DFT results

Calculations on monoclinic iron(III) titanate (Fe2TiO5) [No. 15] with r²SCAN yield a V/N of 10.4 Å³ per atom. Experiment gives Fe2TiO5 (C2/c) a volume of 10.43 Å³/atom (diffraction).

Calculations on tetragonal RbNaO [No. 129] with r2SCAN+rVV10 yield a calculated minimum direct energy gap of 3.10 eV.

With r2SCAN+rVV10, we obtain for hexagonal EuPb2P2 [No. 194] a formation energy per atom of -0.63 eV/atom.

Calculations on RbNaPb2Se3 [P-1] with r2SCAN+rVV10 yield a V/N of 31.7 Å³ per atom.

Calculations on hexagonal NaNbSe2 [No. 194] with r2SCAN+rVV10 yield a density ρ of 5.64 g/cm^3 and a cohesion energy of 4.53 eV/atom.

Calculations on monoclinic CI6Cl3 [No. 8] with r2SCAN+D4 yield a density ρ of 3.86 g/cm^3 and an energy above the convex hull of competing phases of 108 meV atom⁻¹.

With r2SCAN+U, we obtain for orthorhombic FeTiBr2F5 [No. 65] a calculated minimum direct energy gap of 1.98 eV.

With r²SCAN, we obtain for Li3Mn4Fe2Al3 [P-3m1] a maximum atomic magnetic moment μ_max of 3.66 μ_B, a saturation magnetization of 0.00 T, an abs((N_↑ − N_↓)/(N_↑ + N_↓)) at E_F of 0.0 % and an energy of the lowest non-ferromagnetic order relative to the ferromagnetic state of -6 meV per magnetic atom.

With r²SCAN, we obtain for tetragonal HfFe2Si2 [No. 139] a density ρ of 8.21 g/cm^3, a cohesion energy of 5.50 eV/atom and a N(E_F) of 0.255 per eV per atom.

With r²SCAN, we obtain for triclinic Na3Fe5O8 [No. 1] a density ρ of 3.88 g/cm^3 and a cohesion energy of 4.72 eV/atom.

Calculations on orthorhombic LiTlCuFeSe3 [No. 28] with r²SCAN yield a net spin moment of 0.00 μ_B/atom.

With r2SCAN+rVV10, we obtain for trigonal CaMg2Mn6P6 [No. 164] a net spin moment of 0.00 μ_B/atom.

With r²SCAN, we obtain for Ag3Mg2F7 [I4/mmm] a density ρ of 5.52 g/cm^3, an energy above the convex hull of competing phases of 24 meV atom⁻¹ and a cohesion energy of 3.99 eV/atom.

With r2SCAN+rVV10, we obtain for rhombohedral Li6LaSb3 [No. 166] a net spin moment of 0.00 μ_B/atom.

Calculations on cubic LiRh2Si [No. 225] with r²SCAN yield a density ρ of 8.45 g/cm^3, an energy above the convex hull of competing phases of -170 meV atom⁻¹, a cohesion energy of 5.16 eV/atom and a N(E_F) of 0.23 per eV per atom.

With PBE, we obtain for tetragonal KAu4In2 [No. 140] a V/N of 23.9 Å³ per atom. When KAu4In2 (I4/mcm) is measured, the volume is 22.45 Å³/atom (293 K, diffraction).

Calculations on monoclinic Fe(OH)2F [No. 9] with r²SCAN yield a density ρ of 3.38 g/cm^3 and an energy above the convex hull of competing phases of 25 meV atom⁻¹.

With r2SCAN+rVV10, we obtain for Cr3SBr7 [P3m1] a V/N of 24.7 Å³ per atom.

Calculations on tetragonal Cr3CoPt4 [No. 123] with PBE yield a V/N of 14.0 Å³ per atom.

Calculations on monoclinic Mn2BeB5 [No. 8] with r²SCAN yield a density ρ of 4.67 g/cm^3, an energy above the convex hull of competing phases of 174 meV atom⁻¹, a cohesion energy of 5.26 eV/atom and a N(E_F) of 0.11 per eV per atom.

Calculations on orthorhombic Cr3ReB2 [No. 43] with r²SCAN yield a V/N of 10.0 Å³ per atom.

With PBEsol+DMFT at 600 K, paramagnetic, we obtain for monoclinic calcium ferrate(IV) (CaFeO3) [No. 11] (double counting: following, kelvin: 600) an E_g (DMFT, paramagnetic) of 0.5 eV, a maximum persistent local moment μ_loc (one Cartesian component, paramagnetic DMFT) of 3.8 μ_B and a largest instantaneous local magnetic moment along one axis from DMFT of 3.95 μ_B.

With r²SCAN, we obtain for TaCo2Ir [P4/mmm] (transition: Curie) a ΔE (magnetically ordered → spin-disordered) of 22 meV per spin, a local magnetic moment ratio m_disordered/m_ordered of 98 % and a change in pressure from ordered to disordered local moments of 0.2 GPa.

Calculations on monoclinic Tl2HfI6 [No. 14] with r2SCAN+rVV10 yield a net spin moment of 0.00 μ_B/atom.

Calculations on monoclinic BaFe3O6 [No. 12] with r²SCAN yield a density ρ of 4.63 g/cm^3, an energy above the convex hull of competing phases of 115 meV atom⁻¹ and a cohesion energy of 5.17 eV/atom.

Calculations on cubic Fe6PtGa [No. 225] with r²SCAN yield a V/N of 12.7 Å³ per atom.

With a learned potential, on a structure that the potential relaxed and DFT didn't, we obtain for orthorhombic VNiB [No. 63] a V_MLIP (MLIP-relaxed geometry, not DFT-relaxed) of 9.57 Å³ per atom, a ΔE_f with both energy and relaxation from an ML potential instead of DFT of -0.524 eV/atom and a machine-learned force field energy above the hull of competing phases (MLFF-optimised geometry, not optimised by DFT) of 46 meV atom⁻¹.

With r²SCAN, we obtain for BaMg2IrH8 [P-3m1] a rigidity modulus of 33 GPa and a Young modulus of 82 GPa.

Calculations on CuBr [P63/mmc] with r2SCAN+rVV10 yield a V/N of 21.3 Å³ per atom. Measurements on CuBr (F-43m) find a volume of 23.03 Å³/atom (diffraction).

With r²SCAN, we obtain for rhombohedral AgBiHf2O6 [No. 146] a formation energy per atom of -2.56 eV/atom.

With LDA, we obtain for rhombohedral LiV4NS4 [No. 166] a formation energy per atom of -1.22 eV/atom.

With HSE06, we obtain for monoclinic SrCa2WO6 [No. 7] a calculated energy gap of 4.72 eV.